Within r2SCAN meta-GGA, Y2W3O12 in P2_1/c, No. 14 is found to have a volume of 13.1 Å³/atom. Bi2AsS2 in C2/m was studied in r2SCAN+rVV10, where its r2SCAN-BTE κ_l ∥ a at room temperature equals 1.18 W/m·K, its κ_lat,b (300 K, BTE, r2SCAN) equals 3.49 W/m·K, its c-axis κ_lat at room temperature from first-principles Boltzmann transport (r²SCAN) equals 1.31 W/m·K, its thermal-conductivity-weighted median phonon mean free path at room temperature from r2SCAN BTE calculations equals 24.2 nm, its mean κ_lat at room temperature with no phonon–isotope scattering (r2SCAN phonon BTE) equals 2.01 W/m·K and its proportion of heat-carrying phonon scattering due to four-phonon interactions in an r2SCAN BTE calculation at room temperature equals 12.1 %. PbS2 in P-3m1 was studied in r2SCAN+rVV10, where its shear modulus of elasticity equals 15 GPa and its E equals 39 GPa. Within r2SCAN+U, Fe2O3 in C2/m is found to have a volume of 11.1 Å³/atom. Measurements on Fe2O3 (R-3c) find a volume of 10.09 Å³/atom (diffraction). ErHg in Pm-3m, No. 221 was studied in r2SCAN meta-GGA (remark: 4f moments left out), where its net magnetic moment μ equals 0.00 Bohr magnetons per atom. Within Boltzmann equation in r2SCAN+rVV10, MgAlSbTe in R3m, No. 160 (temperature: 300) is found to have a BTE-calculated mean phonon thermal conductivity κ_ph at room temperature using the r²SCAN functional of 16.70 W/m·K, a lattice thermal conductivity along the least conductive direction at room temperature (BTE, r2SCAN) of 12.71 W/m·K, a highest-to-lowest directional ratio of lattice thermal conductivity κ_l at room temperature obtained by solving the BTE with r2SCAN force constants of 1.47, a mean relative phonon linewidth at room temperature (dispersion-corrected r2SCAN) of 0.5 % and a fractional contribution of intermode tunnelling to κ_ph at room temperature from the phonon Boltzmann equation in r2SCAN of 0.24 %. Within HSE06 hybrid DFT, Na2PdH6 in Fm-3m, No. 225 is found to have a calculated minimum vertical gap between the valence and conduction bands of 4.67 eV. Within r2SCAN meta-GGA, the (0001) surface of CaSnO3 in R-3 is found to have a surface formation energy of 0.93 J m-2.